We ran PBE on Ge2O6ScTa (space group Fm-3m, cubic) (at 4.5 GPa) and found that its volume is 12.8 Å³ per atom.
When ScB12 (space group Fm-3m) is calculated with RPBE, the density of states within about 0.4 eV of the Fermi level is 0.081 states/eV per atom.
When AlB2GaN4 (space group P3m1, trigonal) is calculated with PET-MAD-S 1.6 (machine-learned potential), the volume is 8.4 Å³ per atom.
We ran r²SCAN on MoSe2TaTe2 (space group P-6m2, hexagonal) and found that its density of states within about 0.2 eV of the Fermi level is 0.532 states/eV per atom.
We ran CHGNet 0.3.0 (machine-learned potential) on BaO6SrTi2 (space group Pmm2, orthorhombic) (+1.5% uniaxial strain along [100]) and found that its volume is 13.0 Å³ per atom.
We ran PBE on ClK4P (space group P-6m2, hexagonal) and found that its lowest optical phonon at the zone centre (negative if imaginary) is 12.24 cm⁻¹.
We ran PBE on HgZnSe2 (space group P3m1) (P3m1 order with 38% unlike pairs) and found that its formation energy is -0.42 eV per atom.
When TiVO3 (space group R3c) (-1.6% biaxial strain in the (11-20) plane) is calculated with PET-OMat-S+D3(BJ) (machine-learned potential), the volume is 10.5 Å³ per atom.
When AuCNS (space group P63mc, hexagonal) is calculated with GW (G0W0 from PBE), the calculated smallest direct gap is 1.904 eV.
When HgMgPb3Te5 (space group R3m, rhombohedral) (at 2 GPa) is calculated with rSCAN, the volume is 30.7 Å³ per atom.
When CaF2-type Al2Pt (-1% biaxial strain in the (001) plane) is calculated with RPBE, the lowest optical phonon at the zone centre (negative if imaginary) is 224.8 cm⁻¹.
When IrPt7Ge2Si6 (space group Pm) is calculated with PET-OMat-S (machine-learned potential), the volume is 15.6 Å³ per atom.
When cubic perovskite CdF3Rb is calculated with PBEsol, the electron effective mass is 0.42 electron masses.
When C5NbTa2W2 (space group C2/m, monoclinic) (+1.5% uniaxial strain along [001], other dimensions held) is calculated with r²SCAN, the mean distance to the nearest neighbour is 2.187 Å, the shortest distance from W to its first shell of neighbours is 2.145 Å and the longest distance from W to its first shell of neighbours is 2.342 Å.
When Ag3Na5O4 (space group I4/mmm) is calculated with MACE-MPA-0 (machine-learned potential), the elastic constant C44 is 16.69 GPa, the Poisson's ratio (Hill average) is 0.242, the longitudinal speed of sound in a polycrystal is 4.264 km/s, the transverse speed of sound in a polycrystal is 2.488 km/s and the elastic Debye temperature is 320.2 K.
We ran PBEsol on ScY (space group P-6m2, hexagonal) (+2.4% biaxial strain in the (0001) plane) and found that its lattice constant a is 3.529 Å, its lattice constant c is 5.257 Å, its density is 3.921 g/cm³, its mean distance to the nearest neighbour is 3.325 Å, its shortest distance from Y to its first shell of neighbours is 3.325 Å and its longest distance from Y to its first shell of neighbours is 3.529 Å.
When Al2Zr2O7 (space group C2/m) (at 8 GPa) is calculated with LDA, the electron effective mass is 1.37 electron masses.
We ran PET-OMat-S+D3(BJ) (machine-learned potential) on Ga3InAs3Sb (space group Cm) (remark: without LO-TO splitting) and found that its highest zone-center phonon is 255 cm⁻¹.
When Bi3SbY4 (space group Pm-3m, cubic) is calculated with r²SCAN, the volume is 31.2 Å³ per atom.
We ran PET-OMat-S (machine-learned potential) on N5Ta4V (space group P-6m2, hexagonal) (remark: without LO-TO splitting) and found that its highest zone-center phonon is 614 cm⁻¹.
We ran PBE+D3(BJ) on ordered In0.75Ga0.25S (space group P3m1, trigonal) (on the lattice of In3GaSe4) and found that its mean distance to the nearest neighbour is 2.538 Å and its mean distance from the S site to its 3 nearest neighbours is 2.538 Å.
When ordered SnSe0.75Te0.25 (space group P4mm, tetragonal) (on the lattice of Pb4Se3Te) is calculated with rev-vdW-DF2 (remark: doubtful: the gap is so narrow that the bands may be inverted), the electron effective mass is 0.17 electron masses.
When GeO8Si2Sn (space group P2/m, monoclinic) (+2% uniaxial strain along [010]) is calculated with r²SCAN, the calculated band gap is 2.69 eV.
We ran PBE on MgZnSe2 (space group P3m1) and found that its volume is 25.3 Å³ per atom.
When CrBiMoSb3 (space group Pm) (-2.4% uniaxial strain along [100]) is calculated with PW91 (remark: doubtful), the volume is 25.3 Å³ per atom.
We ran LDA on AlO6RuSb2 (space group C2/m, monoclinic) (at 6 GPa) and found that its calculated band gap is 0.00 eV.
When CsGaS2-mC16 is calculated with PET-OMAD-S (machine-learned potential), the volume is 30.2 Å³ per atom. As measured, it has a volume of 30.83 Å³/atom (diffraction).
We ran PET-OMat-S (machine-learned potential) on CsCl-type TlI (space group Pm-3m) and found that its volume is 39.4 Å³ per atom. In experiments on TlI (Pm-3m), the volume is 36.99 Å³/atom (diffraction).
We ran PET-OMat-S+D3(BJ) (machine-learned potential) on BiS2Sb3Te4 (space group R3m, rhombohedral) (-1.2% biaxial strain in the (001) plane) and found that its energy relative to the unstrained cell is 1.559 meV/atom and its mean in-plane stress, positive in tension is -0.692 GPa.
We ran PBE on AgGaOS (space group Pmm2) (-3.6% biaxial strain in the (010) plane) and found that its calculated band gap is 0.00 eV.
When Cu2NiPt (space group C2/m, monoclinic) (at 4.5 GPa) is calculated with PET-OMat-S (machine-learned potential), the lowest optical phonon at the zone centre (negative if imaginary) is 110.0 cm⁻¹.
We ran PBE on Cu2Sb-type Mn2Sb and found that its volume is 16.6 Å³ per atom. In experiments on it, the volume is 18.17 Å³/atom (diffraction).